[r²SCAN] tetragonal Cs2Mg4SiSb2 in I4/mmm, tetragonal: formation energy = -0.54 eV/atom
[GGA-PBE] tetragonal Ruddlesden-Popper Sr3Hf2O7 in I4/mmm, no spin: formation energy = -3.20 eV/atom
[r2SCAN+rVV10] CdCl2 in P63mc: formation energy = -1.43 eV/atom; vs experiment: CdCl2 (R-3m): formation enthalpy = -389 kJ/mol, or -1.344 eV/atom (298 K)
[GGA-PBE] rhombohedral AgNiCrF6 in R3, rhombohedral: formation energy = -1.94 eV/atom
[r2SCAN+rVV10] tetragonal zirconium oxysulfide: formation energy = -2.84 eV/atom
[r²SCAN] Li3CaMg2N3 in P63/mmc: formation energy = -0.72 eV/atom
[GGA-PBE] NaTl2TaS4 in I-42m: formation energy = -0.84 eV/atom
[r2SCAN+rVV10] rhombohedral ZnGaAsTe in R3m, rhombohedral: formation energy = -0.43 eV/atom
[r2SCAN+rVV10] rhombohedral LaAcTe2 in R-3m, rhombohedral: formation energy = -1.80 eV/atom
[r2SCAN+U] monoclinic NaFePd2O6 in C2/m, monoclinic: formation energy = -1.04 eV/atom
[r²SCAN] hexagonal Co3Zn in P6_3/mmc, hexagonal: formation energy = 0.05 eV/atom
[r2SCAN+rVV10] 2M-WS2 in C2/m: formation energy = -0.74 eV/atom; vs experiment: WS2 (P63/mmc): formation enthalpy = -259.41 kJ/mol (298 K)
[r²SCAN] cubic Tl3TaS4 in I-43m, cubic: formation energy = -0.82 eV/atom
[GGA-PBE] orthorhombic K3VOS3 in Cmc2_1, orthorhombic: formation energy = -1.49 eV/atom
[GGA-PBEsol] Zr2H3 in Ia-3d: formation energy = -0.57 eV/atom
[r2SCAN+rVV10] trigonal Gd3CNH2 in P-3m1, trigonal: formation energy = -0.87 eV/atom
[r²SCAN] rhombohedral Mn4Co3Al in R3m, rhombohedral: formation energy = -0.26 eV/atom
[r2SCAN+U] FeMo2O7 in P63/m: formation energy = -1.84 eV/atom
[r2SCAN+rVV10] orthorhombic lead cyanamide in Pnma, orthorhombic: formation energy = 0.03 eV/atom
[HSE06+D3] monoclinic As2TeSe2 in Cm, monoclinic: formation energy = -0.01 eV/atom
[r²SCAN] tetragonal Cs2BaBr4 in I-42d, tetragonal: formation energy = -2.23 eV/atom
[r2SCAN+rVV10] Na4TlCl5 in I4/m: formation energy = -1.91 eV/atom
[r²SCAN] Ba2FeReO6 in P63mc: formation energy = -2.39 eV/atom
[rev-vdW-DF2] orthorhombic Cs2NaGaP2 in Ibam, orthorhombic: formation energy = -0.52 eV/atom
[r²SCAN] monoclinic chromium sesquisulfide in C2/m, monoclinic: formation energy = -1.00 eV/atom; vs experiment: Cr2S3 (phase not stated): formation enthalpy = -110 kcal/mol (298 K)
[r²SCAN] trigonal Li3TbBi2 in P-3m1, trigonal: formation energy = -0.82 eV/atom
[r²SCAN] orthorhombic KSr2Nb3O10 in Amm2, orthorhombic: formation energy = -3.01 eV/atom
[r2SCAN+rVV10] hexagonal lead monoxide in P6_3/m, hexagonal: formation energy = -1.16 eV/atom; vs experiment: PbO (litharge, P4/nmm): formation enthalpy = -219 kJ/mol, or -1.135 eV/atom (298 K)
[r²SCAN] Hf2MoRe3 in Ama2: formation energy = -0.38 eV/atom
[r²SCAN] tetragonal TlLaTiO4 in P4/nmm, tetragonal: formation energy = -2.92 eV/atom
[r²SCAN] tetragonal Pd2AgGa in P4/mmm, tetragonal: formation energy = -0.45 eV/atom
[GGA-PBE] rhombohedral phosphorus oxynitride in R32, rhombohedral: formation energy = -1.07 eV/atom; vs experiment: PON (alloy, I-42d): formation enthalpy = -371.7 kJ/mol (298 K, high-temperature solution calorimetry in sodium molybdate melt)